First-principles data

monoclinic CsLiOsH6 [No. 8]
functional: HSE06
calculated smallest direct band-gap energy Eg,dir: 3.00 eV
calculated band gap with SOC: 2.16 eV
calculated direct band gap with SOC: 2.88 eV

triclinic BaV13O18 [No. 2]
functional: HSE06
calculated smallest direct band-gap energy Eg,dir: 1.44 eV

monoclinic KAlTe2 [No. 15]
functional: HSE06
calculated smallest direct band-gap energy Eg,dir: 2.84 eV
calculated band gap with SOC: 2.77 eV
calculated direct band gap with SOC: 2.77 eV

trigonal Ru2OF5 [No. 152]
functional: HSE06
calculated smallest direct band-gap energy Eg,dir: 1.76 eV

C10H10Li2O8S2 [P21/c]
functional: r²SCAN+rVV10
calculated smallest direct band-gap energy Eg,dir: 3.13 eV

trigonal ordered Rb0.5K0.5SnSb [No. 156]
functional: HSE06
calculated smallest direct band-gap energy Eg,dir: 0.73 eV
calculated band gap with SOC: 0.58 eV
calculated direct band gap with SOC: 0.63 eV

orthorhombic ordered SnSe0.75S0.25 [No. 31]
functional: HSE06
calculated smallest direct band-gap energy Eg,dir: 0.64 eV
calculated band gap with SOC: 0.55 eV
calculated direct band gap with SOC: 0.55 eV
measured: SnSe0.75S0.25 (alloy, Pnma): band gap = 0.99 eV (77 K)

monoclinic AgPdBr5 [No. 15]
functional: HSE06
calculated smallest direct band-gap energy Eg,dir: 0.37 eV

rhombohedral Ca3Hf3WN8 [No. 166]
functional: HSE06
calculated smallest direct band-gap energy Eg,dir: 1.36 eV
calculated band gap with SOC: 1.30 eV
calculated direct band gap with SOC: 1.30 eV

trigonal Eu2H3Cl [No. 164]
functional: HSE06
calculated smallest direct band-gap energy Eg,dir: 1.62 eV

trigonal MnPaAsO6 [No. 163]
functional: HSE06
calculated smallest direct band-gap energy Eg,dir: 4.07 eV
calculated band gap with SOC: 3.99 eV

tetragonal Li3PuO4 [No. 139]
functional: HSE06
calculated smallest direct band-gap energy Eg,dir: 3.22 eV

Li2VTeO6 [Pnn2]
functional: HSE06
calculated smallest direct band-gap energy Eg,dir: 2.58 eV
calculated band gap with SOC: 2.54 eV

tetragonal ZnNi2O4 [No. 88]
functional: HSE06
calculated smallest direct band-gap energy Eg,dir: 2.14 eV

monoclinic CeYCl3 [No. 12]
functional: HSE06
calculated smallest direct band-gap energy Eg,dir: 1.16 eV

CsLiBaBr4 [P21/m]
functional: HSE06
calculated smallest direct band-gap energy Eg,dir: 5.40 eV
calculated band gap with SOC: 5.33 eV

Zn3SnF8 [Cm]
functional: HSE06
calculated smallest direct band-gap energy Eg,dir: 5.50 eV
calculated band gap with SOC: 5.00 eV
calculated direct band gap with SOC: 5.49 eV

monoclinic C2H5O3Re [No. 14]
functional: HSE06
calculated smallest direct band-gap energy Eg,dir: 5.10 eV
calculated band gap with SOC: 5.00 eV
calculated direct band gap with SOC: 5.03 eV

monoclinic C6H12N2O6P2Zn2 [No. 14]
functional: HSE06
calculated smallest direct band-gap energy Eg,dir: 7.07 eV
calculated band gap with SOC: 7.06 eV

La3FeO6 [Cmc21]
functional: HSE06
calculated smallest direct band-gap energy Eg,dir: 4.70 eV

α-BaV2(P2O7)2
functional: HSE06
calculated smallest direct band-gap energy Eg,dir: 3.20 eV

orthorhombic RbNbO(SO4)2 [No. 62]
functional: HSE06
calculated smallest direct band-gap energy Eg,dir: 4.63 eV
calculated band gap with SOC: 4.63 eV

tetragonal LaGdZn2Sb2O2 [No. 99]
functional: HSE06
calculated smallest direct band-gap energy Eg,dir: 0.78 eV

FrCuPuSe3 [Cmcm]
functional: HSE06
calculated smallest direct band-gap energy Eg,dir: 1.17 eV

tetragonal Ba2CuWO6 [No. 139]
functional: r2SCAN
calculated smallest direct band-gap energy Eg,dir: 1.41 eV
calculated band gap with SOC: 1.37 eV

monoclinic RuOsSb4 [No. 10]
functional: HSE06
calculated smallest direct band-gap energy Eg,dir: 1.17 eV
calculated band gap with SOC: 0.63 eV
calculated direct band gap with SOC: 1.19 eV

tetragonal RaNH [No. 107]
functional: HSE06
calculated smallest direct band-gap energy Eg,dir: 2.42 eV
calculated band gap with SOC: 1.72 eV
calculated direct band gap with SOC: 2.34 eV

tetragonal RbBCl4 [No. 114]
functional: HSE06
calculated smallest direct band-gap energy Eg,dir: 7.06 eV
calculated band gap with SOC: 7.05 eV

monoclinic C11H10O5 [No. 4]
functional: HSE06
calculated smallest direct band-gap energy Eg,dir: 4.27 eV
calculated band gap with SOC: 4.23 eV

rhombohedral C8H2Mn2O6 [No. 148]
functional: HSE06
calculated smallest direct band-gap energy Eg,dir: 2.87 eV

monoclinic LiGdYbS3 [No. 12]
functional: HSE06
calculated smallest direct band-gap energy Eg,dir: 0.64 eV

Li2MnS3 [C2/m]
functional: HSE06
calculated smallest direct band-gap energy Eg,dir: 1.48 eV